mBEEF run on Sc6NiRu2Ir3 (space group C2/m) finished: calculated energy band gap = 0.0 eV
hybrid DFT (HSE06) run on SrPdP (space group P-6m2, hexagonal) finished: calculated energy band gap = 0.0 eV
mBJ run on Hf2SnGeO8 (space group Cmm2, orthorhombic) finished: calculated energy band gap = 4.4 eV
r2SCANh run on BeSe (space group P4/nmm) finished: calculated energy band gap = 3.7 eV; vs expt.: BeSe (adamantine, F-43m): band gap = 4.3 eV (300 K)
DFT (r2SCAN) run on Cs4Mg2Cd2As3P (space group Fmm2) finished: calculated energy band gap = 1.1 eV
hybrid DFT (HSE06) run on TiS2 (space group Pbca, orthorhombic) finished: calculated energy band gap = 1.2 eV; vs expt.: TiS2 (P-3m1): band gap = 0.3 eV (give or take 0.1, an indirect gap, at an unstated temperature, by angle-resolved photoemission, on a nearly stoichiometric sample)
hybrid DFT (HSE06) run on RuB (space group P-6m2), +1.2% biaxial strain in the (11-20) plane finished: calculated energy band gap = 0.0 eV
hybrid DFT (HSE06) run on HfSn2GeO8 (space group Cmm2) finished: calculated energy band gap = 3.7 eV
evGW0@r2SCAN run on ordered In0.6Al0.4As (space group R3m, rhombohedral), +4.5% uniaxial strain along [0001] finished: calculated energy band gap = 0.6 eV
hybrid DFT (HSE06) run on CaTiN2 (space group R-3m, rhombohedral) finished: calculated energy band gap = 0.9 eV
hybrid DFT (HSE06) run on MoSi5Ge6 (space group P3m1, trigonal) finished: calculated energy band gap = 0.0 eV
HSE03+SOC run on Hf4C3N (space group Cmmm) finished: calculated energy band gap = 0.0 eV
r2SCAN+rVV10 run on NaCuHgSnSe4 (space group I-4, tetragonal), -1.2% biaxial strain in the (110) plane finished: calculated energy band gap = 0.2 eV
hybrid DFT (HSE06) run on As4Te3 (space group R-3m, rhombohedral) finished: calculated energy band gap = 0.0 eV
hybrid DFT (HSE06) run on MgLiN (space group P42/mmc, tetragonal) finished: calculated energy band gap = 1.9 eV; vs expt.: MgLiN (alloy, Fm-3m): band gap = 3.2 eV (photoacoustic spectroscopy)
hybrid DFT (HSE06) run on CdZnSeTe (space group Pmm2, orthorhombic), +2% biaxial strain in the (001) plane finished: calculated energy band gap = 1.5 eV
DFT (PBEsol) run on ordered AlP0.5Sb0.5 (space group P-4m2, tetragonal), -2% biaxial strain in the (110) plane finished: calculated energy band gap = 0.4 eV
SCAN run on Rb3BrI2 (space group P-3m1, trigonal), on the lattice of K3BrI2 finished: calculated energy band gap = 4.6 eV
HISS run on Ga2Al2P3Sb (space group Cmm2, orthorhombic) finished: calculated energy band gap = 1.5 eV
SCAN run on AgIn2PS2 (space group I-4m2, tetragonal), on the lattice of AgIn2AsS2 finished: calculated energy band gap = 0.4 eV
DD-RSH-CAM run on AgAlS2 (space group Pna21), at 4 GPa finished: calculated energy band gap = 4.2 eV; vs expt.: AgAlS2 (I-42d) at ambient pressure: band gap = 3.13 eV (single crystal, room-temperature gap)
HSE12 run on Ti2ZnGa (space group I4/mmm, tetragonal), on the lattice of Ti2ZnSn finished: calculated energy band gap = 0.0 eV
hybrid DFT (HSE06) run on Cs4Rb2PAs (space group P-6m2) finished: calculated energy band gap = 0.5 eV
DFT-LDA run on SrAgI5Br (space group P1) finished: calculated energy band gap = 0.0 eV